At the r2SCAN+D3(BJ)-ATM level, Al2Hf2O7 [C2/m] shows an atomic volume of 12.2 Å³/atom. At the mBEEF level, Hf3SnO8 [I-42m] shows a calculated minimum vertical band gap of 4.272 eV. At the PET-OMAD-S (machine-learned potential) level, Ti6InPb [Pm-3] shows a ΔEf of -0.14 eV/atom. At the r2SCAN+D4 level, La2SeSCl2 [Pmn21] shows an average electronic part of the relative permittivity of 6.025 and a n∞ (orientational average) of 2.455. According to MS0, TiNiSb [P4/nmm] has an atomic volume of 16.4 Å³/atom. As measured, TiNiSb (F-43m) has a volume of 16.92 Å³/atom (diffraction). At the r2SCAN level, KCdYF6 [P312] shows a crystal density of 3.573 g/cm³, an average nearest-neighbor distance of 2.244 Å, a unit-cell parameter a of 5.995 Å, a c of 5.293 Å and a mean distance between the potassium site and the 6 closest atoms of 2.682 Å. According to LDA, MoSnO4 [P213] ((001) plane strained biaxially by -1.5%) has a calculated minimum vertical band gap of 2.907 eV. According to PBEsol+DMFT, hexagonal Ni3Sn ((0001) plane strained biaxially by -0.8%) has a largest persistent d-electron local moment in the paramagnet of 0.092 μ_B, a maximum instantaneous local moment of a d shell of 0.982 μ_B and a quasiparticle mass enhancement of 1.500. At the r2SCAN+SOC level, Sn2Si3C3 [Pm] shows an atomic volume of 15.2 Å³/atom. At the vdW-DF3-opt2 level, PbSe2 [I4/mcm] shows a wavenumber of the lowest-lying optical phonon at the Brillouin zone centre (negative if imaginary) of -37.82 cm⁻¹. According to optB88-vdW, Sr2Pb4Te5S [C2/m] has an atomic volume of 35.5 Å³/atom. At the r2SCAN level, Ti2CO [P-3m1] shows a ΔEf of -1.85 eV/atom.